Calculated properties

We ran GFN1-xTB (tight binding) on neutral antisite S on the Se sublattice (site 2 of 3) in trigonal ordered WS$_{0.5}$Se$_{1.5}$ (space group P3m1, no. 156) (24-atom host supercell) and found that its calculated largest E$_{g}$ near the Fermi energy is 1.448 eV and its calculated ε(lowest unoccupied) − ε(highest occupied) is 1.448 eV.
We ran r²SCAN on the (001) surface of B19 TiPt (space group Pmma) (4.8 Å film) and found that its average DOS within approximately ±0.2 eV of the Fermi level is 0.767 states/eV per atom.
We ran PET-OMat-S (machine-learned potential) on the (100) surface of YVAl6 (space group I4mm) (8.0 Å film) and found that its surface energy per unit area is 1.15 J/m^2.
When a neutral Ta interstitial in TaC (space group P63mc) (32-atom cell) is calculated with LDA, the average DOS within approximately ±0.4 eV of the Fermi level is 0.403 states/eV per atom.
We ran HSEsol on the (111) facet of Si (12.6 Å thick hydrogen-passivated film) and found that its ionisation energy is 5.17 eV.
When a neutral vacant Mo site in tetragonal Ru$_{6}$MoNb (space group P4/mmm, no. 123) (+2% biaxial (001) strain, 32-atom supercell, elemental reference states) is calculated with PBE, the formation enthalpy is 3.53 eV.
We ran PBEsol on the (010) facet of orthorhombic NbTiSi$_{2}$ (space group Immm, no. 71) (6.7 Å thin film) and found that its surface energy per unit area is 1.53 J/m^2.
When neutral antisite B on the P sublattice in a sheet of BP (32-atom host supercell) is calculated with PBE, the distance between the outermost atomic planes is 0.000 Å, the average nearest-neighbor outward relaxation at the defect site is -0.127 Å and the max. displacement of host atoms is 0.127 Å.
When the (001) facet of monoclinic PtCoGeSi (space group P2$_{1}$, no. 4) (11.0 Å thin film) is calculated with revPBE, the average DOS within approximately ±0.2 eV of the Fermi level is 0.427 states/eV per atom.
We ran PBE on Al substituting for Ge in a sheet of GeS (1 in 16) and found that its unit-cell parameter a is 3.691 Å, its cell parameter along the b axis is 4.316 Å, its distance between the outermost atomic planes is 2.914 Å, its mean dopant–neighbour distance over the 3 closest atoms is 2.361 Å and its relative change in area per atom is -2.447 %.
We ran MACE-MPA-0 (machine-learned potential) on Pt2Ni2Cd3Sn3 (space group Pm) and found that its compression modulus is 85 GPa.
When the (001) facet of orthorhombic YbSi (space group Cmcm, no. 63) (9.6 Å thin film) is calculated with PBEsol, the surface energy per unit area is 1.04 J/m^2.
We ran LDA on a neutral O interstitial in SnSi3O8 (space group Cmmm) (24-atom cell, from the pure elements) (remark: doubtful: it includes the strain energy of another functional's geometry) and found that its formation enthalpy is 2.03 eV.
We ran PBEsol on a Ti atom occupying an In lattice site (site 1 of 2) in trigonal GaIn$_{2}$Sc$_{3}$N$_{6}$ (space group P3m1, no. 156) (1 in every 6 substituted) and found that its unit-cell parameter a is 3.177 Å, its cell length c is 15.48 Å, its mean dopant–neighbour distance over the 6 closest atoms is 2.160 Å and its ΔV/V (per-atom volumes) is -0.830 %.
We ran SevenNet-l3i5+D3(BJ) (machine-learned potential) on Na6AgAuO2 (space group Fm-3m) and found that its E$_{f}$ is -0.77 eV/atom.
When a 2D sheet of rhombohedral GeTiO$_{3}$ (space group R$\bar{3}$, no. 148) (1 layer thick) is calculated with PBEsol, the ionisation energy is 5.72 eV.
We ran PBE on wurtzite GaP (space group P63mc) and found that its average volume per atom is 20.8 Å³/atom. Measurements on GaP (F-43m) find a volume of 20.24 Å³/atom (diffraction).
We ran WC on the (11$\bar{2}$0) facet of hexagonal VSe (space group P6$_{3}$/mmc, no. 194) (7.3 Å thin film) (remark: not the ground state; doubtful: it includes the strain energy of another functional's geometry) and found that its surface energy per unit area is 0.82 J/m^2.
We ran PBE on the (11$\bar{2}$0) facet of trigonal Cd$_{2}$CaP$_{2}$ (space group P$\bar{3}$m1, no. 164) (6.5 Å thin film) and found that its electron affinity χ is 4.03 eV.
We ran r²SCAN on the (11$\bar{2}$0) facet of rhombohedral ZrMg (space group R$\bar{3}$m, no. 166) (7.6 Å thin film) and found that its work function φ is 3.45 eV.
When a Se atom occupying an As lattice site in trigonal Ga$_{3}$AsSb$_{2}$ (space group P3m1, no. 156) (1 in every 4 substituted) is calculated with PBE+D3(BJ), the average DOS within approximately ±0.4 eV of the Fermi level is 0.119 states/eV per atom.
When the (110) surface of WSnS2Te2 (space group Imm2) (5.4 Å film) is calculated with PBEsol, the calculated E$_{g}$ is 0.54 eV.
We ran SCAN on the (010) facet of orthorhombic Ta$_{2}$O$_{5}$ (space group Cmmm, no. 65) (19.5 Å thin film) and found that its ionisation energy is 5.90 eV.
We ran PBEsol on the (0001) facet of rhombohedral Ag (space group R$\bar{3}$m, no. 166) (14.2 Å thin film) and found that its average DOS within approximately ±0.2 eV of the Fermi level is 0.292 states/eV per atom.
We ran r²SCAN on MgZn4S4Se (space group R3m) and found that its E$_{f}$ is -1.09 eV/atom.
When cubic Si$_{5}$C$_{3}$ (space group P$\bar{4}$3m, no. 215) is calculated with PBEsol, the average volume per atom is 12.5 Å³/atom.
We ran PBEsol on a (11$\bar{2}$0) thin film of ordered Ga$_{0.5}$Al$_{0.5}$N (thickness ≈ 8 Å, In substituted for the outermost Al) and found that its calculated E$_{g}$ is 1.41 eV.
When As substituting for C (next to 1 Si and 3 Ti) in TiSiC2 (space group P3m1) (under -1.5% of biaxial strain in the (0001) plane (on the ordered crystal's own axes), 1 in 16) is calculated with LDA (remark: doubtful: it includes the strain energy of another functional's geometry), the ΔE$_{sub}$ is 1.91 eV.
When the (010) facet of orthorhombic WNb (space group Cmmm, no. 65) (6.8 Å thin film) is calculated with PBE, the work function φ is 4.67 eV.
We ran PBE+D3(BJ) on a 2D sheet of monoclinic ordered BiSbSe$_{0.5}$Te$_{2.5}$ (space group C2/m, no. 12) (1 layer thick) and found that its mean distance to the closest neighbouring atom is 3.020 Å, its distance between the outermost atomic planes is 7.534 Å, its unit-cell parameter a is 4.254 Å and its cell parameter along the b axis is 7.377 Å.
When a (100) film of Al2Cu (about 9 Å thick, with Ir for the outermost Al) is calculated with r²SCAN, the average DOS within approximately ±0.2 eV of the Fermi level is 0.466 states/eV per atom.
When the (110) facet of InP (12.5 Å thin film) is calculated with LDA, the electron affinity χ is 4.26 eV. Experimentally, the (110) surface of InP (F-43m) has an electron affinity of 4.4 eV ((110) face, derived from the photoelectric threshold).